* Ga2Ti2W (No. 127): PET-OMat-S (machine-learned potential) elastic stiffness c11 191.0 GPa, elastic stiffness c12 210.6 GPa, elastic stiffness c13 99.62 GPa, elastic stiffness c33 212.1 GPa, elastic stiffness c44 106.2 GPa
* strontium scandate (No. 12): r²SCAN+D3(BJ) ΔH_f -3.51 eV/atom
* AlCsS2 (No. 15), uniaxial [010] strain of -2.25%: PBEsol average volume per atom 29.7 Å3/atom
* scheelite-type lutetium orthovanadate, uniaxial [100] strain of +2.4%: PET-OMat-S (machine-learned potential) average volume per atom 11.6 Å3/atom; vs measured: unstrained LuVO4 (I41/amd): volume 12.80 Å³/atom (298 K, diffraction)
* Zr3Bi2Sb (Cmcm): MACE-MPA-0 (machine-learned potential) lowest zone-center optical phonon frequency (negative if imaginary) 36.84 cm^-1
* CoFePd6 (No. 123), pressurized to 7.5 GPa: PBEsol average volume per atom 13.4 Å3/atom
* HgMgTe4Zn2 (No. 38), (010) biaxial strain, ε = +1%: vdW-DF2 computed minimum direct band gap 0.525 eV
* vanadium monosulfide (No. 186), up-down-up-down spin configuration: r2SCAN (remark: doubtful) energy with respect to the calculation started from parallel spins 50.58 meV per V atom